Task: estimate the MACE-MPA-0 (machine-learned potential) result for matlockite-type YOCl.
Answer: average volume per atom 16.9 Å^3/atom
Experimentally, it has a volume of 16.75 Å³/atom (diffraction).

Task: estimate the MACE-MPA-0 (machine-learned potential) result for ordered Ta0.5Nb0.5N (P321).
Answer: formation energy -1.00 eV/atom

Q: What does vdW-DF give for ordered Ba3Si0.5Ge0.5O5 (I-42m) (remark: doubtful: it includes the strain energy of another functional's geometry)?
A: The ΔH_mix relative to Ba3GeO5 (I4/mcm) and Ba3SiO5 (I4/mcm) is 3.481 meV/atom.

Q: What does GGA-PBEsol give for a (001) slab of Ta2C (Pbcn) (8.1 Å slab)?
A: The surface formation energy is 3.95 J m-2.

Q: What does GGA-PBEsol give for Au3AsS3 (R3c)?
A: The harmonic mean of the directional hole effective masses is 0.761 m0.

Task: estimate the r²SCAN result for the point defect Pb_Pt (next to 5 Ge, 4 Ni and 1 Si) in ordered PtNiSi0.5Ge1.5 (Pm) (1/8 substitution).
Answer: energy of substitution 4.52 eV

Task: estimate the r²SCAN result for the (0001) surface of hexagonal Na3Bi (P63/mmc) (14.4 Å film).
Answer: mean nearest-neighbour distance 3.148 Å, height difference between the highest and lowest nuclei in the film 12.59 Å and smallest interatomic separation 3.119 Å

Task: estimate the r²SCAN result for the point defect O_i⁰ in SiO2 (Pna21) (24-atom simulation cell).
Answer: calculated widest band gap in the vicinity of the Fermi level 4.947 eV and calculated gap between the highest occupied and lowest unoccupied levels 4.947 eV
Experimentally, undoped SiO2 (amorphous, fused silica) has a band gap of 8.9 eV.